Calculated properties

PBEsol predicts that Ge₂Si₃C₂ (R3m) has an elastic constant C33 of 295.2 GPa, an elastic constant C44 of 20.94 GPa, a Poisson's ratio (Hill average) of 0.342, a Vickers hardness (empirical estimate) of 5.854 GPa, a longitudinal speed of sound in a polycrystal of 6.286 km/s and a transverse speed of sound in a polycrystal of 3.079 km/s.
HSEsol predicts that Zn₂Hg₂BeSe₅ (I-4m2) has a computed smallest direct gap of 1.345 eV and a hole mass (harmonic mean over directions) of 0.225 m_e.
SevenNet-0 (machine-learned potential) predicts that CuRuZr₄ (P4/mmm) has a bulk modulus of 108 GPa.
PET-OMAD-S (machine-learned potential) gives rock-salt HfN (Fm-3m) (+3.6% shear strain between [110] and [001]) an energy relative to the unstrained cell of 5.486 meV/atom and a shear stress of 4.095 GPa.
HSE06 gives MoMgF₆ (R-3) an energy of formation of -3.04 eV per atom.
r²SCAN predicts that PbHgCs₂S₄ (C2) (remark: doubtful: two programs disagree under PBEsol) has a hole mass (harmonic mean over directions) of 2.213 m_e.
r²SCAN predicts that PtNiCuAl3 (P3m1) has a resistivity at 300 K of 9.3 μΩ cm.
HSE12s predicts that ZnLaSi (P6₃/mmc) has a density of states within about 0.2 eV of the Fermi level of 0.574 states/eV per atom, a shear modulus (Hill average) of 62.06 GPa, a Young's modulus (Hill average) of 147.5 GPa, an elastic constant C11 of 178.4 GPa, an elastic constant C12 of 39.27 GPa and an elastic constant C13 of 41.14 GPa.
PBEsol predicts that ZnAlSn₆Ca₄ (P1) has an energy of formation of -0.47 eV per atom.
optB88-vdW predicts that ScLuSe₂O₆F₂ (Pm) (remark: doubtful: it includes the strain energy of another functional's geometry) has an energy of formation of -2.49 eV per atom.
r²SCAN gives 3R-TaSe₂ (+1.5% shear deformation between [1-100] and [11-20]) a density of states within about 0.2 eV of the Fermi level of 0.762 states/eV per atom and a mean Fermi velocity of 2.743 10⁵ m/s.
rigid-ion Morse (force field) predicts that gahnite (Al₂ZnO₄) (-1.5% equibiaxial strain in (001)) has a volume of 9.2 Å³ per atom. As measured, unstrained Al2ZnO4 (Fd-3m) has a volume of 9.44 Å³/atom (diffraction).
HSE06 predicts that KIF₆ (R-3) has a computed band gap of 4.91 eV.
AM05 gives Na₂GeBr₂Cl₂ (Cmmm) a volume of 27.7 Å³ per atom.
PBEsol predicts that ordered Hg₀.₂Zn₀.₈S (I-4) has a bulk modulus of 75 GPa.
PBEsol gives CdSm2Y (P4mm) a net moment of 3.38 μB per atom.
PBEsol predicts that Tl₂PdCl₆ (Fm-3m) has an energy of formation of -0.78 eV per atom.
r²SCAN gives Ag₃AlTi₄ (I4/mmm) an energy of formation of -0.02 eV per atom.
MS2 predicts that β-cristobalite SiO2 (I-42d) (+1.2% shear strain between [110] and [001]) has an energy relative to the unstrained cell of 0.166 meV/atom and a shear stress of 0.284 GPa.
HSE06 gives VYN₂ (R-3m) a computed band gap of 0.00 eV.
PBEsol predicts that NaK₂H₂F (Cmcm) has an energy of formation of -1.02 eV per atom.
r²SCAN predicts that V2Rh3 (Immm) (at 8 GPa) has a volume of 13.1 Å³ per atom.
HLE17 gives TaRuVO₆ (P4₂nm) (remark: doubtful: differences from other cells or methods may come from unequal k-meshes, smearings or other settings) a largest spin moment on one atom of 1.323 μB.
PBEsol predicts that AgCsBr₂ (P4/nmm) has an energy of formation of -1.18 eV per atom.